compound, symmetry, theory, Mn²⁺ emission energy [eV]
CdSO₄, P6₂22, "a hybrid's calculation of manganese's light (HSE06 ΔSCF on r2SCAN+U's structure, scaled to measurement)", 2.29
smithsonite (ZnCO3), R-3c, "a hybrid's calculation of manganese's light (HSE06 ΔSCF on r2SCAN+U's structure, scaled to measurement)", 1.89
LiCaPO4, I-4, "a hybrid's calculation of manganese's light (HSE06 ΔSCF on r2SCAN+U's structure, scaled to measurement)", 2.21
Cs2Mg2W3O12, P213, "a hybrid's calculation of manganese's light (HSE06 ΔSCF on r2SCAN+U's structure, scaled to measurement)", 1.73
BaCa(NO3)4, I-4, "a hybrid's calculation of manganese's light (HSE06 ΔSCF on r2SCAN+U's structure, scaled to measurement)", 2.18
MgLi₂GeO₄, Pnma, "a hybrid's calculation of manganese's light (HSE06 ΔSCF on r2SCAN+U's structure, scaled to measurement)", 2.31
GaZn₂LiO₄, Pc, "a hybrid's calculation of manganese's light (HSE06 ΔSCF on r2SCAN+U's structure, scaled to measurement)", 2.33
ZnBaCl₄, Pbcn, "a hybrid's calculation of manganese's light (HSE06 ΔSCF on r2SCAN+U's structure, scaled to measurement)", 1.99